Calculated properties

MgCo4Ni2Si6 in Cmmm by GGA-PBE => lattice parameter a 4.930 angstrom, cell parameter along the b axis 8.383 angstrom, cell parameter along the c axis 7.558 angstrom
orthorhombic In5 N2 P3 in #44, -2.25% uniaxial deformation along [100], cell otherwise fixed by GGA-PBEsol => ΔE vs. the undeformed cell 4.980 meV per atom, uniaxial stress (+ tensile, − compressive) -3.314 GPa
monoclinic As5 Sb1 Se4 Te5 in #8 by GLLB-SC => calculated band-gap energy 0.15 eV
tetragonal Ge1 Hf1 O4 in #115, at a pressure of 16 GPa by GGA-PBE => lattice parameter a 3.390 angstrom, cell parameter along the c axis 5.224 angstrom, calculated density 8.715 g/cc, nearest-neighbor distance averaged over all atoms 1.934 angstrom, distance from germanium to the closest atom in its first coordination shell 1.903 angstrom, d_max from Ge to its first coordination shell 1.903 angstrom
orthorhombic Mo5 Ta3 in #47, +1.5% (010) biaxial strain by BLYP => density of states N(E) averaged over approximately E_F ± 0.2 eV 0.573 states/eV per atom
hexagonal Bi1 Na6 Sb1 in #187, under uniaxial strain of -1% in the [0001] direction by GGA-PBEsol => V/N 29.4 Å³ per atom
anatase (TiO2), +1% (110) biaxial strain by AM05 => calculated band-gap energy 2.12 eV [experiment: unstrained TiO2 (anatase, I41/amd): band gap = 3.2 eV]
AuFeC2O6 in R-3 by LDA (remark: not the ground state) => largest atomic spin magnetic moment 3.785 Bohr magnetons